First-principles data

Within LDA, SrCaSi4 (P-3m1) is found to have a formation energy of -0.44 eV per atom. Within PBEsol+D3(BJ), barium magnesium oxide (BaMgO₂) (#129) is found to have a formation energy of -2.89 eV per atom. Within TM, Nb₄N₂PAs (#187) is found to have a formation energy of -0.93 eV per atom. Within r²SCAN, the Au-Ag-Cu compound AuAgCu (#44) is found to have a formation energy of 0.00 eV per atom. Al₇PAs₅Sb (#160) was studied in r2SCAN-L (remark: doubtful: it includes the strain energy of another functional's geometry), where its formation energy equals -0.55 eV per atom. titanium niobium silicide (TiNb₂Si₂) (#127) was studied in MS1, where its formation energy equals -0.70 eV per atom. Ca2AgAuCu2Si4 (C222) was studied in PET-OMat-S (machine-learned potential), where its formation energy equals -0.38 eV per atom. the Sc-Rh-Cu compound ScRhCu₂ (#123) was studied in TM, where its formation energy equals -0.41 eV per atom. calcium tin arsenide (Ca₄Sn₃As₅) (#8) was studied in rev-vdW-DF2 (remark: doubtful: it includes the strain energy of another functional's geometry), where its formation energy equals -0.66 eV per atom. lithium titanium ruthenium arsenide (LiTiRuAs) (#216) was studied in optPBE-vdW, where its formation energy equals -0.57 eV per atom. Within WC, BiInSb2Se6 (Imm2) is found to have a formation energy of -0.20 eV per atom. Pb₉Te₂Se (#12) was studied in MACE-MPA-0 (machine-learned potential), where its formation energy equals -0.07 eV per atom. Within BEEF-vdW, Pd2Au2Al (I4/mmm) is found to have a formation energy of -0.48 eV per atom. Within r²SCAN, TaPd3 (Pmmn) is found to have a formation energy of -0.48 eV per atom. In the lab, TaPd3 (I4/mmm) shows a formation enthalpy of -144.4 kJ/mol (direct synthesis calorimetry at 1473 K). BeMgCd₂S₂Se₂ (#6) was studied in r²SCAN, where its formation energy equals -1.00 eV per atom. ordered In₀.₅Al₁.₅PBi (#38) was studied in PET-OMat-S (machine-learned potential), where its formation energy equals -0.11 eV per atom. Within vdW-DF3-opt2, Hg3ZnS4 (R3m) is found to have a formation energy of -0.34 eV per atom. Within r2SCAN+SOC, the Ta-W-Ru compound TaWRu₃ (#63) (remark: doubtful: it includes the strain energy of another functional's geometry) is found to have a formation energy of -0.05 eV per atom. the Cr-Fe-Co-Pb compound CrFeCoPb (#216) was studied in LDA, where its formation energy equals 0.47 eV per atom. Sc3Cu2Al (P4/mmm) was studied in r2SCAN-L, where its formation energy equals -0.35 eV per atom. CdAgKSeS (#2) was studied in HSE06, where its formation energy equals -0.77 eV per atom. Within RPA@r2SCAN, ordered In₀.₅Sc₀.₅BN₂ (#121) is found to have a formation energy of -0.43 eV per atom. Pb₃HgS₂Se₂ (#25) was studied in PET-OMAD-S (machine-learned potential), where its formation energy equals -0.41 eV per atom. Ni₂GeS₄ (#121) was studied in TM (remark: doubtful: it includes the strain energy of another functional's geometry), where its formation energy equals -0.26 eV per atom. Within HSE06, strontium gold hydride (SrAuH₃) (#160) is found to have a formation energy of -0.34 eV per atom. Within r2SCAN+rVV10, strontium metatantalate (SrTa₂O₆) (#123) is found to have a formation energy of -3.31 eV per atom. Within PBEsol, BaPtTeO6 (P312) is found to have a formation energy of -1.49 eV per atom. Within r²SCAN, sodium silver iodide (Na₂AgI₃) (#71) is found to have a formation energy of -1.18 eV per atom. Within HSE06, the Ag-Hg-Cu compound AgHg₂Cu₃ (#164) is found to have a formation energy of 0.05 eV per atom. Within HSE06, ordered Rb₀.₅K₀.₅TlBr₁.₅Cl₀.₅ (#6) is found to have a formation energy of -1.48 eV per atom. the Mg-Au-Cu compound Mg₄AuCu₃ (#123) was studied in MS0 (remark: doubtful: it includes the strain energy of another functional's geometry), where its formation energy equals -0.27 eV per atom. ZnCN2 (R-3m) was studied in LDA (remark: doubtful: it includes the strain energy of another functional's geometry), where its formation energy equals -0.24 eV per atom.